First-principles data

DFT-r2SCAN predicts that NaP$_{2}$ [C2/m, monoclinic] has a volume per atom of 21.3 Å3/atom.
DFT-r2SCAN gives skutterudite iron triantimonide a volume per atom of 24.3 Å3/atom.
r2SCAN+rVV10 predicts that Ba$_{2}$Bi [I4/mmm, tetragonal] has a volume per atom of 44.4 Å3/atom.
DFT-r2SCAN predicts that rorisite (calcium chloride fluoride) has a volume per atom of 17.1 Å3/atom. Experimentally, it has a volume of 17.23 Å³/atom (diffraction).
HSE06+D3 predicts that (NH$_{4}$)$_{2}$TiF$_{6}$ (ammonium fluorotitanate) [P-3m1, trigonal] has a volume per atom of 8.3 Å3/atom. When it is measured, the volume is 8.39 Å³/atom (diffraction).
DFT-r2SCAN gives high-temperature hexagonal barium monoaluminate a volume per atom of 14.9 Å3/atom. In the lab, it shows a volume of 14.88 Å³/atom (diffraction).
DFT-r2SCAN gives La$_{4}$OsSi [P2$_{1}$/m, monoclinic] a volume per atom of 28.9 Å3/atom.
DFT-HSE06 gives Cs$_{2}$AgYBr$_{6}$ [Fm-3m, cubic] a volume per atom of 36.6 Å3/atom.